Computed values

YbNi2Si2 (No. 139); LDA; V/N 14.2 Å3/atom
cubic spinel CdIn2O4, under uniaxial strain of +1% in the [001] direction; PET-OMat-S (machine-learned potential); V/N 14.5 Å3/atom [expt.: unstrained CdIn2O4 (Fd-3m): volume = 13.75 Å³/atom (diffraction)]
CaLa2Au (No. 166); HSE06; V/N 38.0 Å3/atom
Y6SbO12 (No. 148); r²SCAN; V/N 13.6 Å3/atom